CoAs2O6 in P-31m by B1WC => largest local magnetic moment (spin contribution) 2.730 μB [experimental value: ordered moment = 2.66 μB (for Co, low-temperature neutron powder diffraction)]
La6Mn2InGaS14 in P3, #143, treated as non-magnetic by r2SCAN+rVV10 => mean atomic volume 22.4 A^3/atom
La2Zn3In5 in C2, #5 by DFT (r2SCAN) => average In-site bond length (first coordination sphere) 2.827 Å
Sc2FeCo3 in R-3m, #166 by DFT (PBEsol) => electronic density of states near the Fermi level (within about 0.2 eV) 1.182 states/eV per atom, spin polarization ratio near the Fermi energy -21.23 %, Voigt–Reuss–Hill shear modulus 60.92 GPa, VRH Young's modulus 154.9 GPa, C11 205.3 GPa, C12 75.75 GPa
A15 V3Sn in Pm-3n, -1.2% uniaxial strain along [111] by DFT (r2SCAN) => electronic density of states near the Fermi level (within about 0.2 eV) 1.415 states/eV per atom, E_strain 0.454 meV/atom, uniaxial tensile stress (negative in compression) -0.528 GPa
Sr2AgGa in R3m, #160 by MS-B86bl (remark: doubtful: it includes the strain energy of another functional's geometry) => formation energy from the elements -0.33 eV per atom
Sc4Ag2LiAl in R-3m, #166 by PET-OMat-S (machine-learned potential) => lowest Γ-point phonon frequency excluding acoustic modes (imaginary reported as negative) 65.63 cm-1
Sc2Ge2O5 in P-3m1, #164 by DFT-LDA (remark: doubtful: the k-mesh, or the interpolation on it, may be too coarse) => E_onset (α = 10 μm⁻¹) 2.335 eV